We ran DFT-LDA on Cl₆GeMn in R3 (remark: doubtful: it includes the strain energy of another functional's geometry) and found that its formation energy per atom is -1.00 eV atom⁻¹.
We ran GGA-PBEsol on CNRuW in P6̄m2 (6 GPa) and found that its volume strain ε_V is -1.644 %.
When Al₃Sb₄Y in Pmm2 is calculated with r2SCAN meta-GGA, the formation energy per atom is -0.15 eV atom⁻¹.
When Au₂CoSn in Fm3̄m is calculated with r2SCAN meta-GGA, the mass density is 13.47 g/cm^3, the average nearest-neighbor distance ⟨d_NN⟩ is 2.839 Å, the lattice constant a is 6.557 Å and the ⟨d_NN⟩ (Co site, 8-fold coordination) is 2.839 Å.
We ran PBE0@PBE on ordered InSe₀.₇₅S₀.₂₅ in P3m1 (+2.4% (0001) biaxial strain) (remark: doubtful: the gap is so narrow that the bands may be crossed or inverted) and found that its calculated direct band gap is 0.109 eV.
When AuCuPb₄Sn₄ in C2 (-1% (001) biaxial strain) is calculated with GGA-PBE, the lattice constant a is 6.759 Å, the b is 11.80 Å, the c-axis lattice parameter is 6.801 Å, the mass density is 9.574 g/cm^3, the average nearest-neighbor distance ⟨d_NN⟩ is 2.852 Å and the distance from tin to the closest atom in its first coordination shell is 2.746 Å.
We ran GFN1-xTB (tight binding) on ordered GaP₀.₂₅As₀.₇₅ in R3m and found that its lowest optical-branch frequency at the BZ center (negative for an imaginary mode) is 42.89 cm⁻¹.
When Pb₃STe₂ in I4/mmm (-1.2% [001] uniaxial strain) is calculated with GGA-PBEsol, the lattice constant a is 4.455 Å, the c-axis lattice parameter is 18.53 Å, the mass density is 8.207 g/cm^3, the average nearest-neighbor distance ⟨d_NN⟩ is 3.019 Å, the distance from tellurium to the closest atom in its first coordination shell is 3.150 Å and the d_max from Te to its first coordination shell is 3.229 Å.
When Co₄MnNi₃ in P4̄m2 (under uniaxial strain of +2% in the [001] direction, other dimensions fixed) is calculated with GGA-PBEsol, the magnetization M is 1.46 μB per atom.
We ran SCAN on Li2SnMoO6 in R3 and found that its calculated direct band gap is 2.656 eV.
We ran WC on CoAl3 in P4/mmm and found that its density of states within about 0.2 eV of the Fermi energy is 0.452 states/eV per atom and its mean Fermi velocity ⟨v_F⟩ is 5.770 10⁵ m/s.
When As₂Ga₅P₂Sb in R3m is calculated with PET-OMAD-S (machine-learned potential), the lowest optical-branch frequency at the BZ center (negative for an imaginary mode) is 39.15 cm⁻¹.
When Au in Im3̄m is calculated with GGA-PBE, the mean Fermi velocity ⟨v_F⟩ is 13.73 10⁵ m/s, the C11 is 130.1 GPa, the C12 is 139.4 GPa and the C44 is 53.81 GPa.
We ran GGA-PBEsol on Ba₈Bi₄H₂O in I4/mmm and found that its cell volume per atom is 33.9 A^3/atom.
We ran GGA-PBE on Fe₂IrOsTa₄ in R3̄m (-2.4% [0001] uniaxial strain) and found that its cell volume per atom is 15.5 A^3/atom.
When a sheet of HfZrS2Se2 (+2% biaxial strain in its plane) is calculated with GGA-PBE, the ionization energy is 6.00 eV.
When AlAsGa₂P₂ in P3m1 (2 GPa) is calculated with PET-OMat-S (machine-learned potential), the cell volume per atom is 21.2 A^3/atom.
We ran GGA-PBEsol on Ag3Cd in P63/mmc (-0.75% uniaxial strain along [0001]) and found that its density of states within about 0.2 eV of the Fermi energy is 0.223 states/eV per atom, its E(ε) − E(0) is 0.552 meV per atom and its tension-positive uniaxial stress is -0.990 GPa.
When LaO₇ScSi₂ in C2 (4 GPa) is calculated with GGA-PBE, the effective mass of electrons is 2.36 m₀.
We ran GGA-PBEsol on NbSi₄Ti in F222 and found that its d_max from Si to its first coordination shell is 3.237 Å.
When Al₇Co in Pmmm is calculated with GGA-PBE, the cell volume per atom is 15.1 A^3/atom.
When C₃Ti₄ in R3m (+1% [0001] uniaxial strain) is calculated with GGA-PBEsol, the cell volume per atom is 11.4 A^3/atom.
When NbO₆Pb₂Sc in P4/mmm (lattice fixed to that of Ba₂ScNbO₆) is calculated with r2SCAN meta-GGA (remark: doubtful), the effective mass of electrons is 0.48 m₀.
When NbSi4C3Ge2 in P3m1 (at 9 GPa) is calculated with GGA-PBEsol, the volume strain ε_V is -5.758 %.
We ran GLLB-SC on zinc-blende AlP in F-43m (+0.8% biaxial strain in the (110) plane) (remark: doubtful) and found that its effective mass of electrons is 0.34 m₀.
We ran DFT-LDA on O₅PSb in C2/c (shear strain of +1.2% between the [010] and [100] directions) and found that its average nearest-neighbor distance ⟨d_NN⟩ is 1.644 Å, its distance from antimony to the closest atom in its first coordination shell is 1.916 Å and its d_max from Sb to its first coordination shell is 2.003 Å.
When Al₃AsGa₃P₅ in Pmm2 is calculated with DFT-LDA (remark: doubtful), the effective mass of electrons is 0.18 m₀.
Experiment gives unstrained HfB2 (P6/mmm) a volume of 9.90 Å³/atom (diffraction). We ran PW91 on AlB2-type HfB2 in P6/mmm (+1.6% biaxial strain in the (0001) plane) and found that its cell volume per atom is 10.2 A^3/atom.
When Ti4GeSi7 in C2 (+3% uniaxial strain along [001]) is calculated with PET-OMAD-S (machine-learned potential), the E(ε) − E(0) is 12.23 meV per atom and the tension-positive uniaxial stress is 8.913 GPa.
When ZrSi2O6 in C222 (+1.2% biaxial strain in the (001) plane) is calculated with PBE0@PBE, the calculated direct band gap is 7.772 eV.
We ran GGA-PBE on ordered Sn₀.₅Ge₀.₅O₂ in I4₁/a and found that its cell volume per atom is 10.8 A^3/atom.
Experiment gives Ba3O9SrTa2 (P63/mmc) a volume of 16.34 Å³/atom (diffraction). We ran AM05 on Ba₃O₉SrTa₂ in P3̄m1 and found that its cell volume per atom is 15.5 A^3/atom.